DFT results

TaNb2MoCo8 [P3m1], Ir substituting for Co (site 2 of 4), 1 in 24 by DFT (PBEsol) (remark: doubtful) => M_tot per cell 4.256 Bohr magnetons
MgCuInTe3 [Cm], (010) surface, 4.4 Å film by hybrid DFT (HSE06) => average nearest-neighbor distance ⟨d_NN⟩ 2.619 Å, z_max − z_min of the slab's atomic positions 3.114 Å, shortest interatomic contact 2.541 Å
cubic BaZrO3 [Pm-3m], Cr substituting for Zr, 25% Cr by hybrid DFT (HSE06) => calculated max. energy gap near E_F 2.858 eV, calculated HOMO-LUMO energy gap ΔE_HL 0.450 eV, M_tot per cell 2 Bohr magnetons, maximum spin magnetic moment on a single atom 2.181 Bohr magnetons [lab value: undoped BaZrO3 (cubic perovskite, Pm-3m): band gap 4.76 eV (UV-visible transmittance)]
NiZrF6 [R-3], neutral Ni vacancy, 32-atom cell by DFT (r2SCAN) (remark: doubtful: the result may have an error that comes from the set-up or the analysis) => average displacement of first-nearest-neighbor atoms away from the defect site 0.206 Å